Calculated properties

compound	symmetry	case	method	atomic volume [Å^3/atom]	experiment
(Lu0.75Bi0.25)2Sn2O7	Fd-3m	random alloy	r2SCAN meta-GGA	13	-
PaSiBr	R-3m	-	r2SCAN+rVV10	25	-
LiNb0.375Ta0.625O3	R3c	random alloy	r2SCAN meta-GGA	11	-
LaCu0.5Pt0.5Ge2	Cmcm	random alloy	r2SCAN meta-GGA	21	-
DyCuW2O8	P-1	-	r2SCAN meta-GGA	13	-
RbIn2TaBr8	P2/m	-	r2SCAN+rVV10	34	-
AlCrTaO6	P4_2nm	-	r2SCAN meta-GGA	10	-
Gd0.125Y0.875NbO4	C2/c	random alloy	r2SCAN meta-GGA	12	-
ZnTeSe (Se content 24.4%)	F-43m	random alloy	r2SCAN+rVV10	27	-
BaSrPtGa	R3m	-	r2SCAN+rVV10	36	-
InAlN2	Pna2_1	-	r2SCAN meta-GGA	13	-
cubic PbZrO3	Pm-3m	-	r2SCAN meta-GGA	14	PbZrO3 (Pbam): volume 14.27 Å³/atom (100 K, diffraction)
MgBeSn2As4	I-4	-	r2SCAN+rVV10	25	-
Zn3BeS4	I-42m	-	r2SCAN meta-GGA	18	-
Zr3Te2	I4/mmm	-	r2SCAN+rVV10	26	-
Ca0.25Ba0.75F2	Pnma	random alloy	r2SCAN meta-GGA	17	-
CaPdCl6	P-31c	-	r2SCAN+rVV10	26	-
Y5Ge1.5Ga1.5	P6_3/mcm	random alloy	r2SCAN meta-GGA	26	-
RuSi0.733Hf0.267	Pm-3m	random alloy	r2SCAN meta-GGA	14	-
Ti0.5Cr0.5Rh3	Pm-3m	random alloy	r2SCAN meta-GGA	14	-
MgCu2	P6_3/mmc	-	r2SCAN meta-GGA	14	MgCu2 (Fd-3m): volume 14.42 Å³/atom (diffraction)
ScSe0.233As0.767	Fm-3m	random alloy	r2SCAN meta-GGA	20	-
BiSbS3	Pnma	random alloy	r2SCAN+rVV10	25	-
Ga4NbO8	C2/m	-	r2SCAN meta-GGA	11	-
(Fe0.875Ga0.125)2O3	R-3c	random alloy	r2SCAN+U	10	-
Rb4Au2BrCl	P2/m	-	r2SCAN+rVV10	39	-
GaP3O9	P2_1/c	-	r2SCAN meta-GGA	15	-
K3Dy2YTe6	C2/m	-	r2SCAN+rVV10	35	-
Ba0.75Ca0.25MoO4	I4_1/a	random alloy	r2SCAN meta-GGA	16	-
(V0.75In0.25)2O3	C2/c	random alloy	r2SCAN+U	11	-
Ni0.254Rh0.746	Fm-3m	random alloy	r2SCAN meta-GGA	13	-
ZrSe1.848O0.152	P-3m1	random alloy	r2SCAN+rVV10	25	-